Simulation summary

According to rev-vdW-DF2, PtSnTiS6 in R3, no. 146 ((0001) in-plane biaxial strain of +2%) (remark: doubtful: the gap is so narrow that the bands may be inverted) has an electron band mass of 1.24 mₑ.
At the HSE level, SmCsSe2 in R-3m shows an average DOS within approximately ±0.2 eV of the Fermi level of 0.742 states/eV per atom, a spin polarization P close to the Fermi level of 99.00 % and a maximum site-projected spin moment of 5.412 μ_B.
At the PET-OMat-S (machine-learned potential) level, Ag3AsSSe3 in Cm shows a bulk modulus K of 30 GPa.
At the HSE level, L12 Pd3Ti ((111) in-plane biaxial strain of +2.4%) shows an average volume per atom of 15.1 Å³/atom. In experiments on unstrained Pd3Ti (Pm-3m), the volume is 13.94 Å³/atom (diffraction).
At the PBEsol0 level, InZnCuSe3 in Cm, no. 8 shows a theoretical energy gap of 1.51 eV.
At the GGA-PBEsol level, GaFe4Ti3 in P4/mmm, no. 123 ((001) in-plane biaxial strain of +1.5%) shows a theoretical energy gap of 0.00 eV.
At the r²SCAN level, Pb3CaGe2O8 in C2, no. 5 (uniaxial strain ∥ [010]: -1%) (remark: doubtful) shows a m_h* (harmonic average over directions) of 1.927 mₑ.
According to PET-MAD-S 1.6 (machine-learned potential), YScAu2Pb2 in P3m1 has an average volume per atom of 23.8 Å³/atom.
At the OFR2 level, Ir3Ta in I4/mmm, no. 139 shows an average DOS within approximately ±0.2 eV of the Fermi level of 0.547 states/eV per atom and an energy per atom referenced to the Pm-3m structure of 73.35 meV atom⁻¹.
According to GGA-PBEsol, Al4CuMn3 in Pmmm, no. 47 ((001) in-plane biaxial strain of -1.2%) has a unit-cell parameter a of 2.815 Å, a unit cell dimension b of 4.126 Å, a cell parameter along the c axis of 8.420 Å, a density ρ of 5.710 g/cm^3, a mean nearest-neighbour distance of 2.497 Å and a minimum first-shell coordination distance d_min of Cu of 2.497 Å.
At the r²SCAN50 level, InAl3As2Bi2 in P3m1, no. 156 shows a theoretical direct gap E_g,dir of 1.206 eV.
At the r²SCAN level, BiCrTe2 in R-3m, no. 166 shows an average volume per atom of 30.1 Å³/atom.
According to SevenNet-l3i5 (machine-learned potential), NaLi2Ba3SbBi2 in Imm2, no. 44 has a polycrystalline transverse sound velocity of 1.460 km s⁻¹ and a Θ_D (elastic) of 148.8 K.
According to HSE, VTlF8 in Amm2, no. 38 has a photon energy at which the absorption coefficient reaches 10 μm⁻¹ of 4.835 eV, a reflectance R at λ = 589 nm of 6.653 %, a n(589 nm) of 1.695, an Im(ñ) at 589 nm of 0.000, a n(193 nm) of 1.827 and an Im(ñ) at 193 nm of 0.997.
At the r²SCAN level, V5W3Pd4 in I4mm (I4mm order with 67% unlike pairs) shows a density ρ of 11.77 g/cm^3, a mean nearest-neighbour distance of 2.607 Å, a unit-cell parameter a of 4.300 Å and a cell parameter along the c axis of 18.80 Å.
According to r²SCAN-L, SnV2 in I4/mmm, no. 139 has a ΔE_f of -0.04 eV/atom.
According to PET-MAD-S 1.6 (machine-learned potential), Ga3Ag2CuY3 in P-62m, no. 189 (remark: without LO-TO splitting) has an ω_max(Γ) of 204 1/cm.
According to HSE06+BSE, hexagonal Gd2O3 in P-3m1, no. 164 (remark: doubtful: the k-points may have missed a band edge, or a crossing of bands) has a photon energy of the first optically allowed exciton resonance of 5.330 eV.
At the PBEsol+U+SOC level, InGd2O2 in I4/mmm, no. 139 shows a magnetic moment of 2.89 μB/atom.
According to PBEsol+D3(BJ), CS14 in R-3m, no. 166 (remark: without LO-TO splitting) has an ω_max(Γ) of 1523 1/cm.
According to r²SCAN, In2NiAg in P3m1, no. 156 (at 12 GPa) has a volume change of -11.45 %.
According to MACE-MPA-0 (machine-learned potential), Cd4SnTe5 in I4/mmm has an average volume per atom of 29.6 Å³/atom.
According to GGA-PBEsol, Pb3SSeTe in P3m1, no. 156 has a lowest q = 0 optical phonon frequency ν_opt (minus sign if imaginary) of 43.75 1/cm.
At the rVV10 level, Sn2TaS6 in R-3, no. 148 (+0.75% shear deformation between [11-20] and [0001]) shows a theoretical energy gap of 0.00 eV.
According to PET-OMat-S (machine-learned potential), InPt4Sc5 in P4/mmm, no. 123 has a bulk modulus K of 110 GPa.
According to r²SCAN, Zr3Hf3N2 in R32, no. 155 has a theoretical energy gap of 0.00 eV.
According to PET-OMat-S (machine-learned potential), Pt6GaGe in I-42m (-0.8% biaxial strain in the (001) plane) has an average volume per atom of 15.4 Å³/atom.
At the r²SCAN+D3(BJ) level, Sn4HfSe10 in P-3m1, no. 164 ((0001) in-plane biaxial strain of -1%) shows a unit-cell parameter a of 3.770 Å, a cell parameter along the c axis of 31.37 Å, a density ρ of 6.205 g/cm^3, a mean nearest-neighbour distance of 2.691 Å, a minimum first-shell coordination distance d_min of Hf of 2.668 Å and a maximum first-shell bond length around hafnium of 2.668 Å.
At the r²SCAN+rVV10 level, Ge2BiSc3Te8 in Pm (+1.5% uniaxial strain along [010]) shows an average strain perpendicular to the loading direction of -0.459 %.
According to r²SCAN, ZnS in P63mc, no. 186 has an average volume per atom of 19.6 Å³/atom. Experiment gives ZnS (8-layer polytype, P63mc) a volume of 19.71 Å³/atom (diffraction).
At the rev-vdW-DF2 level, Bi4SnS7 in P-3m1, no. 164 (remark: doubtful) shows a m_h* (harmonic average over directions) of 0.446 mₑ.
At the DFT-LDA level, Ti2Ni7 in Fmmm (remark: doubtful: it includes the strain energy of another functional's geometry) shows a ΔE_f of -0.35 eV/atom.